{"compound": "C4Cl4S3", "space_group": "P-1", "system": "at a pressure of 3 GPa", "method": "HSE06+D3(BJ)", "volume [Å³/atom]": 17.6, "lab value": "C4Cl4S3 (P-1) at ambient pressure: volume 21.18 Å³/atom (180 K, diffraction)"}
{"compound": "Ta-Mo-Cr compound TaMo6Cr", "space_group": "Cm", "method": "HSE06", "density of states within about 0.4 eV of the Fermi level [states/eV per atom]": 0.406}
{"compound": "Al2Ga2As3Sb", "space_group": "R3m", "method": "PBEsol", "formation energy [eV/atom]": -0.27}
{"compound": "Al6PSb5", "space_group": "Pmmm", "system": "at a pressure of 6 GPa", "method": "HSE06", "calculated band gap [eV]": 0.00}
{"compound": "Zn8S5Se2Te", "space_group": "P3m1", "method": "HSE06", "volume [Å³/atom]": 21.8}
{"compound": "Hf-V-Rh compound Hf2V3Rh", "space_group": "R-3m", "method": "HSE06", "lowest optical phonon at the zone centre (negative if imaginary) [cm⁻¹]": 128.4}
{"compound": "scandium indium gallium nitride (Sc3InGaN5)", "space_group": "Imm2", "system": "biaxially strained by -4.5% in the (001) plane, cell otherwise fixed", "method": "r2SCAN", "hole mass (harmonic mean over directions) [m_e]": 0.476, "energy relative to the unstrained cell [meV/atom]": 83.59, "mean in-plane stress, positive in tension [GPa]": -28.54}
{"compound": "lanthanum iron carbide (LaFeC2)", "space_group": "Cc", "method": "LDA", "density of states within about 0.2 eV of the Fermi level [states/eV per atom]": 0.647, "largest spin moment on one atom [μB]": 0.000}
{"compound": "mercury lead telluride (Hg3PbTe4)", "space_group": "P-43m", "method": "PBEsol+D3(BJ)", "volume [Å³/atom]": 36.2}
{"compound": "MnCoSi", "space_group": "P-62m", "method": "HSE06", "density of states within about 0.2 eV of the Fermi level [states/eV per atom]": 0.252, "spin polarisation near the Fermi level [%]": -47.71, "largest spin moment on one atom [μB]": 3.637, "lab value": "MnCoSi (TiNiSi type, Pnma): ordered moment 2.6 μB (for Mn)"}
{"compound": "Y-Rh-Zn compound YRh2Zn3", "space_group": "P6/mmm", "method": "vdW-DF-cx", "volume [Å³/atom]": 16.3}
{"compound": "Ag", "space_group": "Fm-3m", "system": "+0.75% biaxial strain in the (111) plane", "method": "r2SCAN", "longest distance from Ag to its first shell of neighbours [Å]": 2.924}
{"compound": "Ag6Cu", "space_group": "C2/m", "system": "+3.6% shear strain between [100] and [010]", "method": "GFN1-xTB (tight binding)", "energy relative to the unstrained cell [meV/atom]": 2.221, "shear stress [GPa]": 1.109}
{"compound": "Ba6MoWO12", "space_group": "R-3", "system": "-2% biaxial strain in the (10-10) plane", "method": "PBEsol", "remark": "doubtful: two programs disagree under PBEsol", "energy relative to the unstrained cell [meV/atom]": 5.749}
{"compound": "CuCsGeF6", "space_group": "P312", "method": "PBEsol", "volume [Å³/atom]": 18.2}
{"compound": "FeHg2Al3Ga3", "space_group": "P-62m", "method": "PBEsol", "magnetic moment [μB/atom]": 0.06}